compound	space group	theory	remark	cell volume per atom [Å^3/atom]	measured
ScAg₃As₂O₈	#12	DFT (PBEsol)	-	13.2	-
PbCd₃SeS₃	#8	hybrid DFT (HSE06)	-	27.4	-
GaSi₂P	#122	r2SCAN+D3(BJ)	-	20.0	-
zirconium manganese germanide ZrMnGe	#139	r2SCAN+rVV10	-	17.4	-
manganese gallium selenide Mn₂Ga₂Se₅	#164	rVV10	not the ground state	23.7	-
W-Ni-Al compound W₃Ni₂Al₃	#189	EAM (force field)	-	15.8	-
CsCd₄P₂Bi	#12	DFT (PBEsol)	-	28.2	-
BaMoO4	P21/m	hybrid DFT (HSE06)	-	17.7	BaMoO4 (I41/a): volume = 16.67 Å³/atom (298 K, diffraction)